Calculated properties

formula  space group  system  method  remark  result  experiment
tetragonal ordered In₀.₂Ga₀.₈As  I4̄  -  DFT (PBEsol)  doubtful: the gap is so narrow that the bands may be inverted  hole effective mass (harmonic mean over directions) 0.041 m₀  -
SiC  Pmma  -  BLYP  -  V/N 11.3 Å³ per atom  SiC (R3m): volume 10.33 Å³/atom (diffraction)
orthorhombic Co5 Si8 Tm9  Immm  -  DFT (PBE)  -  V/N 18.1 Å³ per atom  -
trigonal Al2 C4 Hf3 W3  P3̄m1  -  DFT (LDA)  doubtful: it includes the strain energy of another functional's geometry  E_form -0.48 eV per atom  -
hexagonal Co3 Ru1  P6̄m2  -  DFT (PBEsol)  -  D(E) averaged from about 0.4 eV below to about 0.4 eV above E_F 1.091 states/eV per atom; maximum spin magnetic moment on a single atom 1.607 μB  -
berlinite (aluminium orthophosphate)  P3₁21  (0001)-plane biaxial strain: +1.6%, cell clamped out of plane  DFT (PBEsol)  -  calculated VBM–CBM gap 5.58 eV  unstrained AlPO4 (phase not stated): optical gap 8.1 eV
germanium monophosphide (GeP)  -  atomically thin sheet, biaxially strained in plane by +1.5%  hybrid DFT (HSE06)  -  EA 3.69 eV  -
SrSb2V2O9  Aea2  -  DFT (r2SCAN)  -  magnetization M 0.00 Bohr magnetons per atom  -
MnSiN2  Cm  -4.5% uniaxial strain along [001]  SevenNet-0+D3(BJ) (machine-learned potential)  -  V/N 9.6 Å³ per atom  unstrained MnSiN2 (Pna21): volume 10.83 Å³/atom (diffraction)
orthorhombic S4 Sn1 V1  Cmmm  1.5 GPa  DFT (PBE)  -  D(E) averaged from about 0.2 eV below to about 0.2 eV above E_F 0.363 states/eV per atom; degree of spin polarisation around E_F 64.92 %; maximum spin magnetic moment on a single atom 1.156 μB  -
trigonal As1 Ga3 P2  P3m1  -  DFT (LDA)  -  V/N 20.5 Å³ per atom  -
cubic indium trifluoride (InF₃)  Pm3̄m  -2% isotropic strain within the (110) plane  MACE-MPA-0+D3(BJ) (machine-learned potential)  -  V/N 18.1 Å³ per atom  unstrained InF3 (R-3c): volume 15.19 Å³/atom (diffraction)
tetragonal Cr1 O6 W1  P4/mmm  -2% isotropic strain within the (001) plane  DFT (r2SCAN)  -  V/N 12.3 Å³ per atom  -
orthorhombic Pb1 S1 Se1 Sn1  Amm2  -  r²SCAN+rVV10  -  V/N 26.3 Å³ per atom  -
tetragonal Ag1 I2 In1  I4/mcm  +2% isotropic strain within the (110) plane  DFT (r2SCAN)  -  strain energy 2.896 meV atom⁻¹; direction-averaged in-plane stress σ_ip (positive for tension) 0.678 GPa  -
tetragonal Al1 La1 O6 Pb1 Ti1  P4₂/mmc  (001)-plane biaxial strain: -3%, cell clamped out of plane  PET-MAD-S 1.6 (machine-learned potential)  -  strain energy 31.46 meV atom⁻¹; direction-averaged in-plane stress σ_ip (positive for tension) -15.87 GPa  -